{"formula": "As4Se2S3", "sg": "C2/c, no. 15", "case": "-3.6% uniaxial strain along [100]", "xc": "r²SCAN+rVV10", "photon energy at which the absorption coefficient reaches 10 μm⁻¹ [eV]": 1.852, "optical reflectivity at a wavelength of 589 nm [%]": 36.46, "real part of the complex refractive index at 589 nm": 3.805, "real part of the complex refractive index at 193 nm": 1.953, "extinction coefficient κ (λ = 193 nm)": 1.827}
{"formula": "ramsdellite titanium(IV) oxide", "case": "+2% biaxial strain in the (100) plane, other dimensions held", "xc": "GW (G0W0 from r²SCAN)", "computed E_gap [eV]": 4.02, "measured": "unstrained TiO2 (tetragonal): band gap = 3.05 eV"}
{"formula": "barium calcium niobium oxide (Ba2CaNbO6)", "sg": "C2/m, no. 12", "xc": "SevenNet-0 (machine-learned potential)", "volume per atom [Å3/atom]": 15.9}
{"formula": "tantalum manganese germanide (TaMnGe)", "sg": "P-62m, no. 189", "xc": "DFT-PBEsol", "average DOS within approximately ±0.2 eV of the Fermi level [states/eV per atom]": 0.592, "spin polarization P close to the Fermi level [%]": 34.65, "highest spin magnetic moment among all atomic sites [μB]": 0.756}
{"formula": "A15 V3Pd", "xc": "DFT-HSE06", "computed E_gap [eV]": 0.00, "measured": "band gap = 0 eV (A15, a metal, no gap)"}
{"formula": "barium magnesium germanide (BaMg2Ge2)", "sg": "I4/mmm, no. 139", "xc": "DFT (LDA)", "volume per atom [Å3/atom]": 23.5, "measured": "volume = 24.71 Å³/atom (diffraction)"}
{"formula": "vanadium molybdenum carbide (V3MoC4)", "sg": "P4/mmm, no. 123", "case": "on the lattice of V3CrC4", "xc": "DFT-HSE06", "computed E_gap [eV]": 0.00}
{"formula": "sodium indium sulfide (NaInS2)", "sg": "R-3m, no. 166", "xc": "DFT-PBEsol", "lowest optical phonon frequency at Γ (imaginary shown as negative) [1/cm]": 121.0, "orientationally averaged electronic relative permittivity εr,∞": 6.009, "long-wavelength refractive index n∞ averaged over polarisation directions": 2.451, "Δn (ne − no)": -0.361}
{"formula": "tin vanadium fluoride (SnVF5)", "sg": "Immm, no. 71", "case": "spins ferromagnetic", "xc": "LDA+U", "highest spin magnetic moment among all atomic sites [μB]": 1.840}
{"formula": "magnesium iridium germanide (MgIr2Ge2)", "sg": "Pmmn, no. 59", "xc": "r²SCAN+rVV10+SOC", "volume per atom [Å3/atom]": 16.2}
{"formula": "sodium lithium copper carbide (Na2LiCu3C6)", "sg": "R32, no. 155", "xc": "DFT-PBEsol", "remark": "without LO-TO splitting", "highest Γ-point phonon frequency [1/cm]": 1962}
{"formula": "Co-Pd-Ni compound Co2PdNi2", "sg": "C2/m, no. 12", "xc": "optPBE-vdW", "magnetization M [Bohr magnetons per atom]": 0.98}